Computed values

Ga-I, neutral B interstitial defect (B_i), supercell size: 32 atoms by PBE => largest displacement magnitude among host-lattice atoms 0.948 angstrom
Hf3Zr2C5 (Immm), (010) surface, 4.6 Å film by PBEsol (remark: doubtful) => work function 3.1 eV
CaPd2As2 (I4/mmm), (100) surface, 8.6 Å film by vdW-DF => N(E) within ~0.2 eV of EF 0.421 states/eV per atom
rhombohedral Bi2FeAlO6 (R3, #146), Ti-on-Bi substitution (Ti_Bi) (site 2 of 2), site fraction 1/8 by r2SCAN (remark: not the ground state) => a-axis length 5.445 angstrom, lattice parameter c 13.53 angstrom, avg. dopant–NN distance (6 neighbors) 2.045 angstrom, relative change in volume per atom -2.118 %
ZrTe2, sheet by PBEsol => work function 5.0 eV
PdTeSe (P3m1), (11-20) surface, 7.8 Å film by PBE => N(E) within ~0.2 eV of EF 0.529 states/eV per atom
rutile MoO2 (P42/mnm) by PBEsol => net magnetic moment μ 0.6 Bohr magnetons per atom
TiAl2 (Cmmm) by AM05 (remark: doubtful: it includes the strain energy of another functional's geometry) => ΔEf -0.4 eV atom⁻¹
monoclinic Bi2InSbTe6 (Pm, #6), 2D form, 1 monolayer by HSE06 (remark: doubtful) => ionization potential (IP) 5.4 eV
trigonal Ga4Al2N5P (P3m1, #156), neutral N-site vacancy (V_N) (site 3 of 5), 36-atom supercell, referenced to the pure elements by PET-OMat-S (machine-learned potential) => formation energy E_f 3.2 eV
NiAs-type PtSn (P63/mmc), (10-10) surface, 3.6 Å film by r2SCAN => work function 4.5 eV
rhombohedral CdZnSe2(11-20) surface (R3m, #160), 16.8 Å thick layer by LDA (remark: doubtful: it includes the strain energy of another functional's geometry) => γ_surf 0.4 J/m^2
cubic Nb3Sn by PET-MAD-S 1.6 (machine-learned potential) => ΔEf -0.2 eV atom⁻¹; vs lab value: NbSn0.3333 (alloy, Pm-3n): formation enthalpy = -21.59 kJ/mol (298 K, Knudsen effusion mass spectrometry at high temperature)
trigonal SnGe7 (P3m1, #156), neutral Ge-site vacancy (V_Ge) (site 4 of 7), 32-atom supercell, Sn-rich conditions by PET-MAD-S 1.6 (machine-learned potential) => formation energy E_f 2.6 eV
monoclinic Cd3HgMgTe5 (Cm, #8) by PBE0@PBE => theoretical bandgap energy 1.6 eV
lonsdaleite Ge(0001) surface, H-terminated 10.1 Å slab by PBE => z_max − z_min of the non-H nuclei in the slab 7.428 angstrom, shortest distance between non-H atoms 2.476 angstrom
hexagonal Ti3Al (P63/mmc, #194), Mg-on-Ti substitution (Mg_Ti), (0001)-oriented, in-plane biaxial strain of -2.25%, 1 of 18 sites doped by LDA (remark: doubtful: it includes the strain energy of another functional's geometry) => energy of substitution 1.0 eV
orthorhombic Cs2PbSnICl5 (Pmmm, #47) by PBEsol => orientationally averaged effective hole mass (harmonic average) 0.145 mₑ
wurtzite ZnO(10-10) surface (P63mc, #186), 5.6 Å thick layer by HSE06@PBE => ionization potential (IP) 7.4 eV; vs lab value: ionisation energy = 7.82 eV ((10-10) face)
hexagonal HfMoN2 (P-6m2, #187) by PBEsol => a-axis length 3.606 angstrom, lattice parameter c 4.382 angstrom
BaSi2 (P6/mmm) by PBEsol => volume 24 Å³ per atom; vs lab value: volume = 26.87 Å³/atom (diffraction)
orthorhombic Ag2SO4 (Fddd), (001) surface, 9.2 Å film by PBE => CBM depth below vacuum 4.9 eV
tetragonal MnZnTe2 (P-4m2, #115), neutral Mn-site vacancy (V_Mn), 32-atom supercell, referenced to the pure elements by PET-OMat-S+D3(BJ) (machine-learned potential) => formation energy E_f 0.7 eV
monoclinic HfZrO4(100) surface (P21, #4), 15.1 Å thick layer by PBEsol => avg. NN distance rNN 2.061 angstrom, film thickness t from the outermost nuclear positions 14.30 angstrom, closest atom–atom distance 1.953 angstrom
γ-CuTi-type TiAg, In-on-Ag substitution (In_Ag), dopant: In, 12.5% by r2SCAN => N(E) within ~0.4 eV of EF 0.543 states/eV per atom
GeSSe (P3m1), P substituting for S, 1 in 9 by PBE+D3(BJ) => a-axis length 3.543 angstrom, lattice parameter c 5.544 angstrom, avg. dopant–NN distance (3 neighbors) 2.460 angstrom, relative change in volume per atom -3.307 %
InGa2Al3N6 (Cm), neutral O interstitial, 36-atom cell, from the pure elements by WC (remark: doubtful: it includes the strain energy of another functional's geometry) => formation energy E_f 1.2 eV
Mn2BiAs (P-6m2), (11-20) surface, 3.8 Å film by WC => net magnetic moment μ 1.6 Bohr magnetons per atom
trigonal Ti3Mo3Al2C4 (P3m1, #156), neutral Ti-site vacancy (V_Ti) (site 1 of 3), supercell size: 48 atoms by PBE => N(E) within ~0.4 eV of EF 0.466 states/eV per atom
MgCoO2 (Pmn21) by B3LYP (remark: not the ground state) => theoretical largest spacing between adjacent energy levels near the Fermi level 3.133 eV, theoretical electronic gap between occupied and empty levels 3.133 eV, maximum local spin moment 2.486 μ_B
orthorhombic NiCuAl (Imm2, #44) by AM05 => N(E) within ~0.2 eV of EF 0.479 states/eV per atom, mean Fermi speed 6.130 10⁵ m/s
Ga2AlPAs2 (P3m1), (11-20) surface, 4.0 Å film by HSE06@PBE => theoretical min. direct gap 2.603 eV